Calculated properties

Calculations on monoclinic Ba4SiGe3 (Cm, #8) with DFT-r2SCAN yield a shortest center-to-vertex distance in the Ge coordination polyhedron of 2.566 Å and a longest Ge–X distance (X = first-shell neighbor) of 2.662 Å.
Calculations on orthorhombic Cd2AlNS2 (Cmc21, #36) (in the Zn2AlNS2 lattice) with mTASK yield a calculated band gap of 3.62 eV.
With DFT-r2SCAN, we obtain for monoclinic AuSi4Sb2 (C2/m, #12) (under biaxial strain of +2% in the (001) plane, other dimensions fixed) a mean nearest-neighbour (NN) spacing of 2.520 Å, a shortest center-to-vertex distance in the Sb coordination polyhedron of 2.636 Å and a longest Sb–X distance (X = first-shell neighbor) of 3.121 Å.
With GW (G0W0 from PBE), we obtain for tetragonal Ba2HfO4 (I4/mmm, #139) a calculated band gap of 4.75 eV.
Calculations on tetragonal MgWCo4Ga2 (P4/mmm, #123) with DFT-r2SCAN yield a ρ of 9.736 g/cm³, a mean nearest-neighbour (NN) spacing of 2.508 Å, a cell length a of 4.145 Å, a unit-cell edge length c of 5.790 Å and a W-site bond length averaged over the 8 nearest neighbours of 2.487 Å.
Calculations on hexagonal Sr6Ca6SnSi5 (P-6, #174) (+0.75% isotropic strain within the (0001) plane) with DFT-HSE06 yield a calculated lowest direct band-gap energy E_dir of 0.346 eV.
Calculations on hexagonal PtTe2 (P63mc, #186) with HSE06+D3(BJ) yield a calculated band gap of 0.00 eV. Experimentally, PtTe2 (layered 1T, P-3m1) has a band gap of 0.5 eV (monolayer, scanning tunneling spectroscopy).
With DFT-HSE06, we obtain for InB5N3P3 (Cm) a D(E) averaged from about 0.4 eV below to about 0.4 eV above E_F of 0.052 states/eV per atom.
Calculations on tetragonal CHN with SevenNet-0+D3(BJ) (machine-learned potential) yield a volume of 14.4 A^3/atom.
Calculations on TaHg5 (P4/mmm) (on the lattice of TaAu5) with DFT-PBEsol yield a D(E) averaged from about 0.2 eV below to about 0.2 eV above E_F of 0.505 states/eV per atom.
With MACE-MPA-0 (machine-learned potential), we obtain for monoclinic Fe2PtPd4Ni5 (Pm, #6) a volume of 13.2 A^3/atom.
Calculations on C3Cl3BrN2S3 (P21/m) with rVV10 yield a lowest zone-centre optic mode frequency (negative when imaginary) of 42.91 cm⁻¹.
With DFT-HSE06, we obtain for fergusonite GdNbO4 (+1% isotropic strain within the (001) plane) a net magnetic moment μ of 1.17 Bohr magnetons per atom.
Calculations on CeAg3Sb2 (P-3m1) with SevenNet-0 (machine-learned potential) yield a volume of 23.4 A^3/atom.
With DFT-PBEsol, we obtain for cubic GaSb (Fm-3m, #225) a B_0 of 65 GPa. Experimentally, GaSb (F-43m) has a bulk modulus of 56.5 GPa.
Calculations on Zn3Se2Te (I-4m2) with DFT-PBEsol (remark: doubtful) yield a static k value of 11.0.
With DFT-PBEsol, we obtain for USbAs (P4/nmm) a ρ of 10.44 g/cm³, a mean nearest-neighbour (NN) spacing of 2.955 Å, a cell length a of 4.097 Å, a unit-cell edge length c of 8.242 Å and a Sb-site bond length averaged over the 5 nearest neighbours of 3.056 Å. In experiments on USbAs (P4/nmm), the density is 9.9 g/cm³ (Cu2Sb type, X-ray density, X-ray diffraction) and a = 4.152, c = 8.463 Å (Cu2Sb type, X-ray diffraction).
Calculations on ScNbMnFe (P-43m) with vdW-DF-cx yield a D(E) averaged from about 0.4 eV below to about 0.4 eV above E_F of 0.987 states/eV per atom, a DOS spin polarization near E_F of -14.07 % and a largest local magnetic moment (spin contribution) of 0.217 Bohr magnetons.
Calculations on tetragonal MnPd2PtNi4 (P4/mmm, #123) with PBEsol+SOC yield a D(E) averaged from about 0.2 eV below to about 0.2 eV above E_F of 1.441 states/eV per atom, a largest local magnetic moment (spin contribution) of 3.469 Bohr magnetons and a maximum magnitude of the site-projected orbital moment of 0.085 Bohr magnetons.
Calculations on CH4Sb2Te (P21212) (at 0.5 GPa) with rVV10 yield a volume of 23.7 A^3/atom.
With DFT-PBEsol, we obtain for hexagonal Nb3Co3Ge2Si (P-62m, #189) (in the Nb3Ru3Ge2Si lattice) a net magnetic moment μ of 0.20 Bohr magnetons per atom.
With SevenNet-l3i5 (machine-learned potential), we obtain for PdIn2F5 (P4/mmm) (remark: without LO-TO splitting) an ω_max(Γ) of 437 cm⁻¹.
With DFT (LDA), we obtain for trigonal W3Si5C8 (P3m1, #156) a D(E) averaged from about 0.4 eV below to about 0.4 eV above E_F of 0.321 states/eV per atom.
Calculations on tetragonal SrMg2Hg2 (I4/mmm, #139) with DFT-PBEsol yield a ρ of 6.920 g/cm³, a mean nearest-neighbour (NN) spacing of 2.981 Å, a cell length a of 4.494 Å, a unit-cell edge length c of 12.77 Å and a Hg-site bond length averaged over the 5 nearest neighbours of 2.857 Å.